Calculated properties

Formula; Symmetry; System; Functional; Computed energy gap [eV]; lab value
Ba2AlInSn2H2; Pm; -; HSE06; 0.90; -
(101)-oriented tetragonal Co4YBaP4 surface; P4/mmm, tetragonal; 3.5 Å thick film; HISS; 0.00; -
NbW2Mo4; I4mm; (110) surface, 11.1 Å film; HISS; 0.00; -
orthorhombic Al2Co10Mo2NbTa; Imm2, orthorhombic; -; HSE06; 0.00; -
Al2FeMn; -; (110) film, around 8 angstroms thick, outermost iron swapped out for ruthenium; HSE06; 0.00; -
VPt7; I4/mmm; (100) surface, 3.9 Å film; PBEsol+SOC; 0.00; -
LaAgSeSO8; P3m1; -; HSE06; 4.86; -
RhNi4; I4/mmm; -; PBEsol+DMFT; 0.00; -
KIO3; Pmn21; -; HSE06; 3.49; KIO3 (P1): optical gap = 4.02 eV (single crystal, 298 K, optical absorption edge)
(100)-oriented orthorhombic GaAu4Hf surface; Cmmm, orthorhombic; 4.9 Å thick film; TASK; 0.00; -
(111)-oriented cubic PdRb2F6 surface; Fm-3m, cubic; 14.8 Å thick film; sX-LDA; 5.25; -
rhombohedral AuSr2N; R3m, rhombohedral; -; HSE06; 1.21; -
monoclinic Ga2PAs; P2_1/m, monoclinic; -; HSE06; 1.08; Ga2PAs (alloy, F-43m): band gap = 2.0 eV (300 K)
(010)-oriented monoclinic Li2BrI surface; Cm, monoclinic; 4.3 Å thick film; HISS; 6.21; -
triclinic Ag2Si4BiAs5; P1, triclinic; -; PBEsol; 0.00; -
AuAsTe; P-1; -; HSE06; 0.00; -